{"compound": "ilmenite-type ZnSnO3", "space_group": "R-3", "method": "DFT-PBE", "heat of formation [eV per atom]": -1.50}
{"compound": "BiLaO6Sc2", "space_group": "Pmm2", "method": "DFT (LDA)", "remark": "doubtful: it includes the strain energy of another functional's geometry", "heat of formation [eV per atom]": -3.21}
{"compound": "SSe3SnTi", "space_group": "Pm", "system": "free-standing 2D crystal, 1L", "method": "r2SCAN+SOC", "remark": "doubtful: it includes the strain energy of another functional's geometry", "heat of formation [eV per atom]": -0.82}
{"compound": "B6Mn2Ti", "space_group": "R-3m", "method": "DFT (LDA)", "remark": "doubtful: it includes the strain energy of another functional's geometry", "heat of formation [eV per atom]": -0.51}
{"compound": "IrO4Ti", "space_group": "Cmmm", "method": "DFT (LDA)", "heat of formation [eV per atom]": -2.22}
{"compound": "LaPd2Sb2", "space_group": "P4/nmm", "method": "DFT-PBEsol", "heat of formation [eV per atom]": -0.91}
{"compound": "Al2BiO6Sc", "space_group": "R3", "method": "DFT-PBE", "heat of formation [eV per atom]": -2.62}
{"compound": "Hf2MoO10W", "space_group": "Cm", "method": "DFT (r2SCAN)", "remark": "doubtful: it includes the strain energy of another functional's geometry", "heat of formation [eV per atom]": -2.80}
{"compound": "NbO4Sc", "space_group": "Pc", "method": "DFT (LDA)", "heat of formation [eV per atom]": -3.57}
{"compound": "Ga2IrLi", "space_group": "Fm-3m", "method": "DFT (r2SCAN)", "heat of formation [eV per atom]": -0.56}
{"compound": "In2Ga3AlAsP5", "space_group": "Cm", "method": "MACE-MPA-0 (machine-learned potential)", "heat of formation [eV per atom]": -0.36}
{"compound": "HfO4Ti", "space_group": "P2_12_12", "method": "DFT-PBEsol", "heat of formation [eV per atom]": -3.28, "expt.": "HfO4Ti (orthorhombic alpha-PbO2 type, disordered, Pbcn): formation enthalpy -3.513 eV/atom (powder, 298 K, oxide-melt solution calorimetry with tabulated oxide enthalpies)"}
{"compound": "BaS3", "space_group": "P-42_1m", "method": "DFT-PBE", "heat of formation [eV per atom]": -1.08}
{"compound": "CrGe2Se3", "space_group": "Immm", "method": "DFT-PBEsol", "heat of formation [eV per atom]": -0.20}
{"compound": "O3TeZn4", "space_group": "P-43m", "method": "DFT-PBE", "heat of formation [eV per atom]": -0.94}
{"compound": "Al7P3SbAs3", "space_group": "P1", "method": "PET-OMat-S (machine-learned potential)", "heat of formation [eV per atom]": -0.48}
{"compound": "Ge2HfO8Zr", "space_group": "Pm", "method": "MACE-MPA-0 (machine-learned potential)", "heat of formation [eV per atom]": -2.61}
{"compound": "GeS4Se4Sn3", "system": "free-standing 2D crystal", "method": "RPBE+D3", "heat of formation [eV per atom]": -0.29}
{"compound": "S2Se3Sn5", "space_group": "R-3m", "method": "PW91", "remark": "doubtful: it includes the strain energy of another functional's geometry", "heat of formation [eV per atom]": -0.44}
{"compound": "Al3In2BN6", "space_group": "P1", "method": "revPBE+D3(BJ)", "remark": "doubtful: it includes the strain energy of another functional's geometry", "heat of formation [eV per atom]": -0.81}
{"compound": "ReS4W", "space_group": "Pm", "system": "free-standing 2D crystal, 1L", "method": "PBE+D3(BJ)", "heat of formation [eV per atom]": -0.58}
{"compound": "MoTaW", "space_group": "Cmmm", "method": "DFT-PBE", "remark": "doubtful: it includes the strain energy of another functional's geometry", "heat of formation [eV per atom]": -0.10}
{"compound": "Li9Bi2Sb", "space_group": "Immm", "method": "PET-MAD-S 1.6 (machine-learned potential)", "heat of formation [eV per atom]": -0.67}
{"compound": "Al2GaP3", "space_group": "Cmc21", "method": "WC", "remark": "doubtful: it includes the strain energy of another functional's geometry", "heat of formation [eV per atom]": -0.53}